When monoclinic titanium(IV) nitride(1 0 1) in C2/m is calculated with r²SCAN, the surface energy σ is 1.16 J/m2.
We ran r²SCAN on orthorhombic FeAlSi (iron aluminum silicide) in Fdd2 and found that its E_f is -0.16 eV/atom.
When a (3 1 1) slab of cubic NbIrSi (niobium iridium silicide) in F-43m is calculated with r²SCAN (remark: may be polar), the surface energy σ is 2.80 J/m2.
We ran r²SCAN on BaZnGeO4 in P1 and found that its crystal density is 5.11 g/cm^3 and its cohesive energy is 4.93 eV/atom.
We ran r²SCAN on Nb3Fe3Al2 in R-3m and found that its compression modulus is 161 GPa.
When orthorhombic GaAlTe2 (gallium aluminum telluride) in Cmc2_1 is calculated with an optimally tuned hybrid (PBE-based), the tuned short-range exact-exchange mixing parameter is 32.1 % and the spread of the WF selected for tuning is 3.34 Å².
We ran r2SCAN+U on rhombohedral MnNi4Ge3O12(0001) in R-3 and found that its ionization potential (IP) is 5.76 eV.
We ran r²SCAN on triclinic Ba3Fe3N5 (barium iron nitride) in P-1 and found that its E_f is -0.56 eV/atom.
When silicon at the indium position (SiIn) in tetragonal In4AlAs5 (indium aluminum arsenide) in I-4m2 is calculated with a hydrogen-like model (on r2SCAN's band mass) (remark: a hydrogen-like estimate), the donor CTL below the CB minimum is 0.01 eV and the deepest defect level measured from the nearest band edge is 0.01 eV.
We ran r²SCAN on RbCrO2 in P63/mmc and found that its max. atomic moment is 2.49 μ_B, its μ_0M_s is 0.00 T and its lowest energy among non-FM spin configurations, referenced to FM is -0.7 meV per magnetic atom.
We ran r²SCAN on tetragonal Hg2GeSe4 in I-4 and found that its cell volume per atom is 27.2 Å³/atom. Measurements on it find a volume of 25.93 Å³/atom (diffraction).
When PrAlO3 in Imma is calculated with r²SCAN, the E_f is -3.56 eV/atom.
We ran r²SCAN on tetragonal BeLi2GeS4 in I-4 and found that its EST (hole) is 0.04 eV and its hole polaron level depth (ε_pol − E_VBM) is 0.94 eV.
We ran r²SCAN on MnRhGe in Ima2 and found that its cell volume per atom is 14.7 Å³/atom. Experimentally, it has a volume of 14.71 Å³/atom (diffraction).
We ran r²SCAN on orthorhombic NaCuSe (sodium copper selenide) in Pnma and found that its cell volume per atom is 24.8 Å³/atom. In the lab, NaCuSe (P4/nmm) shows a volume of 19.11 Å³/atom (diffraction).
When cubic aluminum monofluoride in F-43m is calculated with G0W0 from r2SCAN, the calculated G0W0+SOC direct band gap is 0.77 eV and the calculated energy difference between the lowest direct and fundamental quasiparticle gaps (G₀W₀ including spin–orbit coupling) is 0.02 eV.